GW (G0W0 from PBE) gives AlBN2 [P-4m2] (+3% shear deformation between [001] and [100]) a theoretical lowest direct band-gap energy E_dir of 4.569 eV.

DFT (PBE) gives α-Ta2C [P-3m1] a density of states within about 0.2 eV of the Fermi energy of 0.236 states/eV per atom and a mean Fermi velocity ⟨v_F⟩ of 4.463 10⁵ m/s.

MACE-MPA-0 (machine-learned potential) gives SrGaSnH [P3m1] (+0.8% (0001) biaxial strain) a V/N of 22.1 Å3/atom. In the lab, unstrained SrGaSnH (P3m1) shows a volume of 22.59 Å³/atom (diffraction).

GW (G0W0 from PBE) predicts that rock-salt BaS (+1.5% equibiaxial strain in (111), other strain components zero) has a theoretical lowest direct band-gap energy E_dir of 3.652 eV. Measurements on unstrained BaS (NaCl structure, Fm-3m) find a smallest direct gap of 3.94 eV (2 K, at X).

LDA (VWN) gives tetragonal PtS a theoretical band gap of 0.38 eV. In experiments on PtS (P42/mmc), the optical gap is 0.8 eV (300 K, direct).

optB88-vdW predicts that L21-TiNi2Al has a V/N of 12.7 Å3/atom.

PET-MAD-S 1.6 (machine-learned potential) predicts that zinc-blende BP [F-43m] (at 4 GPa) has a κ_l,avg (300 K) of 507.7 W/m·K and a Tr(κ_L)/3 at 300 K with zero isotopic mass variance of 562.5 W/m·K. Measurements on BP (zincblende, F-43m) at ambient pressure find a thermal conductivity of 4.6 W/(cm K), or 460 W/(m K).

DFT (PBEsol) gives β-Li3N (uniaxial [1-100] strain of -3%) a bulk modulus B of 73 GPa.